MgY4Ni (F-43m): calculated and measured properties

Lattice constant a: measured: 13.676 Å (X-ray diffraction) | calculated: DFT (PBE) 13.65 Å